Calculated properties

## Ca₂Pd₃Ga [R3̄m, no. 166]
SevenNet-l3i5 (machine-learned potential) results
remark: without LO-TO splitting
highest Γ-point phonon frequency: 225 cm-1

## Mg₂Sn₂STe₃ [P4mm, no. 99]
PET-OMat-S (machine-learned potential) results
remark: without LO-TO splitting
highest Γ-point phonon frequency: 276 cm-1

## C₂₄H₁₅NF₆O₈S₈ [P1̄, no. 2]
r2SCAN+D3(BJ) results
remark: doubtful: the cell isn't fully relaxed; without LO-TO splitting
highest Γ-point phonon frequency: 3235 cm-1

## Ga4Al3InAs6P2 [Cm]
PET-OMAD-S (machine-learned potential) results
remark: without LO-TO splitting
highest Γ-point phonon frequency: 395 cm-1

## La3FeSn [P4mm]
PET-OMat-S (machine-learned potential) results
remark: without LO-TO splitting
highest Γ-point phonon frequency: 169 cm-1

## MgScSn₆ [P4/mmm, no. 123]
PET-OMat-S (machine-learned potential) results
remark: without LO-TO splitting
highest Γ-point phonon frequency: 150 cm-1

## Nb₃MoC₄ [I4/mmm, no. 139]
PET-MAD-S 1.6 (machine-learned potential) results
remark: without LO-TO splitting
highest Γ-point phonon frequency: 551 cm-1

## Rb₂Pb₂AsP [R3m, no. 160]
SevenNet-l3i5 (machine-learned potential) results
remark: without LO-TO splitting
highest Γ-point phonon frequency: 226 cm-1

## Pb4CdTe5 [Immm]
PET-OMat-S (machine-learned potential) results
remark: without LO-TO splitting
highest Γ-point phonon frequency: 111 cm-1

## V₂WFe [Fm3̄m, no. 225]
MACE-MPA-0 (machine-learned potential) results
remark: without LO-TO splitting
highest Γ-point phonon frequency: 234 cm-1

## LiTlTiF₆ [P312, no. 149]
SevenNet-0 (machine-learned potential) results
remark: without LO-TO splitting
highest Γ-point phonon frequency: 549 cm-1

## Rh5Mn [P-3m1]
SevenNet-l3i5 (machine-learned potential) results
remark: without LO-TO splitting
highest Γ-point phonon frequency: 316 cm-1

## ZnSiBiSb [I2₁2₁2₁, no. 24]
PBEsol results
remark: without LO-TO splitting
highest Γ-point phonon frequency: 319 cm-1

## MnAg₃ [Pm3̄m, no. 221]
SevenNet-l3i5 (machine-learned potential) results
remark: not the ground state; without LO-TO splitting
highest Γ-point phonon frequency: 154 cm-1

## Cu₃NbS₃Se [R3m, no. 160]
PET-OMat-S (machine-learned potential) results
remark: without LO-TO splitting
highest Γ-point phonon frequency: 412 cm-1

## beta-Li₃PO₄ [Pmn2₁, no. 31], -1% [100] uniaxial strain
PBEsol results
remark: without LO-TO splitting
highest Γ-point phonon frequency: 1024 cm-1
expt.: unstrained Li3PO4 (Pmn21): highest zone-centre phonon = 1093 cm⁻¹ (powder, infrared absorption)

## ZrSiTe, two-dimensional crystal, uniaxial ε = +3% along the shortest lattice translation
LDA results
remark: without LO-TO splitting
highest Γ-point phonon frequency: 337 cm-1

## MoSiC₂ [P4̄m2, no. 115], pressure: 7.5 GPa
SevenNet-0 (machine-learned potential) results
remark: without LO-TO splitting
highest Γ-point phonon frequency: 723 cm-1

## MgCdZn₂O₄ [Pm, no. 6]
PBEsol results
remark: without LO-TO splitting
highest Γ-point phonon frequency: 586 cm-1

## Nb₂VMo [P4/mmm, no. 123]
HSE12s results
remark: without LO-TO splitting
highest Γ-point phonon frequency: 274 cm-1

## Pb3SSe2 [P-3m1], -0.75% biaxial strain in the (0001) plane
PET-MAD-S 1.6 (machine-learned potential) results
remark: without LO-TO splitting
highest Γ-point phonon frequency: 198 cm-1

## InGaNAs [Pm]
PET-MAD-S 1.6 (machine-learned potential) results
remark: without LO-TO splitting
highest Γ-point phonon frequency: 580 cm-1

## Mg2Cu [Fm-3m], on the lattice of Mg2Ni
r2SCAN results
remark: without LO-TO splitting
highest Γ-point phonon frequency: 277 cm-1

## In₄Al₃N₂Sb₅ [R3m, no. 160]
PET-OMat-S (machine-learned potential) results
remark: without LO-TO splitting
highest Γ-point phonon frequency: 685 cm-1

## SrAlBr₆ [Fm3̄m, no. 225]
AM05 results
remark: without LO-TO splitting
highest Γ-point phonon frequency: 280 cm-1

## Fe6Co2PdNi [P4mm]
MACE-MPA-0 (machine-learned potential) results
remark: without LO-TO splitting
highest Γ-point phonon frequency: 255 cm-1

## Y2OS2 [P4/nmm]
rVV10 results
remark: without LO-TO splitting
highest Γ-point phonon frequency: 523 cm-1

## NbCo₄Pt [F4̄3m, no. 216]
PBEsol results
remark: without LO-TO splitting
highest Γ-point phonon frequency: 375 cm-1

## RbNa2Cu3P2 [R-3m]
PET-OMAD-S (machine-learned potential) results
remark: without LO-TO splitting
highest Γ-point phonon frequency: 382 cm-1

## In₄BP₄Sb [Imm2, no. 44]
PBEsol results
remark: without LO-TO splitting
highest Γ-point phonon frequency: 463 cm-1

## RhCo [Pm3̄m, no. 221]
MACE-MPA-0 (machine-learned potential) results
remark: without LO-TO splitting
highest Γ-point phonon frequency: 178 cm-1

## YZr₂Rh₄Zn [R3̄m, no. 166]
PET-MAD-S 1.6 (machine-learned potential) results
remark: without LO-TO splitting
highest Γ-point phonon frequency: 215 cm-1